With rSCAN, we obtain for a sheet of ε-InSe (number of layers: 3) a calculated lowest direct band-gap energy E_dir of 1.221 eV. Measurements on InSe (P-6m2) find an optical gap of 1.9 eV (film, 2 layers, 300 K, photoluminescence).
With r2SCAN, we obtain for Ag3 Au1 Mg4 (No. 229) (remark: doubtful) an average DOS within approximately ±0.4 eV of the Fermi level of 0.308 states/eV per atom.
Calculations on Sc_Zr in Hf1 N3 Nb1 Zr1 (No. 5) (1 out of 5) with PET-MAD-S 1.6 (machine-learned potential) yield a substitution energy of -1.10 eV.
With r2SCAN, we obtain for Ti3Ni3Cd2Si (Amm2) an average DOS within approximately ±0.4 eV of the Fermi level of 0.667 states/eV per atom.
With HSE06@PBE, we obtain for WMoSeTe3 (P3m1) a calculated largest energy gap near the Fermi level of 1.085 eV and a calculated E_gap (HOMO-LUMO) of 1.085 eV.
With LDA, we obtain for the (100) facet of Be2 Ca1 Ge2 (No. 129) (6.1 Å slab) (remark: doubtful: the k-mesh, or the interpolation on it, may be too coarse) an average DOS within approximately ±0.2 eV of the Fermi level of 0.476 states/eV per atom.
Calculations on a neutral Te vacancy in Ge2STe (Pm) (32-atom cell) with PBEsol yield an avg. 1NN radial relaxation around the defect (+ outward, − inward) of -0.145 Å and a maximum host-atom displacement of 0.549 Å.
Calculations on O_i[0] in ordered KTa0.5Nb0.5O3 (No. 123) (30-atom simulation cell, with respect to the elemental phases) with r2SCAN yield a formation energy E_f of 4.71 eV.